First-principles data

r2SCAN meta-GGA gives BrCLa2 [P-3m1, trigonal] a calculated bandgap energy of 0.00 eV.
GW (G₀W₀@r2SCAN) gives LiBiTe2 (lithium bismuth telluride) [Fdd2, orthorhombic] (start: r²SCAN) a calculated bandgap energy of 0.98 eV.
HSE06 hybrid DFT gives HoCuSnCl6 [P3] (remark: 4f levels left out) a calculated bandgap energy of 4.32 eV.
r2SCAN meta-GGA gives In2S3SeZn [P2_1/m, monoclinic] a calculated bandgap energy of 1.66 eV.
r2SCAN+rVV10 gives Br2ClH2Rb [Imm2, orthorhombic] a calculated bandgap energy of 5.74 eV.
HSE06+D3 predicts that BrH4Li3N2 [Immm, orthorhombic] has a calculated bandgap energy of 4.67 eV.
In experiments on AgCd2GaSe4 (Pmn21), the band gap is 1.7 eV (293 K, optical absorption edge). HSE06 hybrid DFT gives wurtz-stannite AgCd2GaSe4 [Pmn21] a calculated bandgap energy of 1.53 eV.
HSE06 hybrid DFT predicts that Cs2F2HgI2 [I4/mmm, tetragonal] has a calculated bandgap energy of 3.13 eV.
r2SCAN meta-GGA gives NaSrHg2 [P4/mmm] a calculated bandgap energy of 0.00 eV.
G0W0 with spin-orbit coupling gives GaSb(PO4)2 [P1] a calculated bandgap energy of 6.79 eV.
HSE06 hybrid DFT gives ordered SnBr1.5Cl1.5 [R3, rhombohedral] a calculated bandgap energy of 2.26 eV.
In experiments on PdTe2 (P-3m1), the band gap is 0 eV (a metal, no gap). DFT (PBEsol) gives PdTe2 [Pa-3] a calculated bandgap energy of 0.00 eV.